wurtzite zinc telluride (P6_3mc) | PET-MAD-S 1.6 (machine-learned potential) | V/N: 29 Å³/atom [measured: volume = 27.59 Å³/atom (diffraction)]
rhombohedral Cs2CdSe2O6 (R-3m), (10-10) biaxial strain, ε = -1.5% | DFT (LDA) | harmonic mean of the directional hole effective masses: 1.629 mₑ | elastic strain energy: 2.563 meV per atom | average in-plane stress (tensile positive): -1.427 GPa
monoclinic tantalum diarsenide (C2/m) | r2SCAN+rVV10 (remark: doubtful: it includes the strain energy of another functional's geometry) | formation energy per atom: -0.6 eV atom⁻¹
spinel iron(II) chromite, under uniaxial strain of +2% in the [110] direction | DFT-PBEsol | mass density: 5.223 g cm⁻³ | average nearest-neighbour interatomic distance: 1.960 Å | shortest O nearest-neighbour distance: 1.949 Å | distance from O to its farthest first-shell neighbor: 1.992 Å | average transverse strain: -0.661 % [measured: unstrained FeCr2O4 (Fd-3m): density = 4.97 g/cm³ (293 K)]
rhombohedral TaHf4C2N3 (R-3m), (0001) biaxial strain, ε = +0.8% | DFT-PBEsol | V/N: 12 Å³/atom
PbPSe3, atomically thin sheet, in the PbPTe3 lattice | DFT-PBEsol | average nearest-neighbour interatomic distance: 2.396 Å | separation of the outermost nuclei along the surface normal: 3.470 Å | avg. 1NN shell distance (Se site): 2.215 Å
trigonal PbMoCSn (P3m1) | PET-OMat-S (machine-learned potential) | elastic stiffness c11: 82.06 GPa | elastic stiffness c12: 57.30 GPa | elastic stiffness c13: 28.11 GPa | elastic stiffness c33: 48.89 GPa | elastic stiffness c44: -8.29 GPa
MnSeO4F (Pnma) | PBE+U | V/N: 14 Å³/atom
h-ScN (P63/mmc), started as wurtzite | DFT-PBE | mass density: 3.623 g cm⁻³ | average nearest-neighbour interatomic distance: 2.150 Å | a-axis length: 3.724 Å | c-axis length: 4.499 Å | shortest distance between scandium and a neighbouring atom: 2.150 Å [measured: ScN (cubic, Fm-3m): density = 4.21 g/cm³ (theoretical density)]
hexagonal lithium niobite (P6_3/mmc), (11-20) biaxial strain, ε = +0.5% | HSE06@PBE | computed energy band gap: 2.4 eV
hexagonal BiTaSe4 (P-6m2) | DFT (r2SCAN) | electronic density of states near the Fermi level (within about 0.2 eV): 0.704 states/eV per atom
tetragonal Hf5C2N3 (I4/mmm) | DFT-PBE | formation energy per atom: -1.6 eV atom⁻¹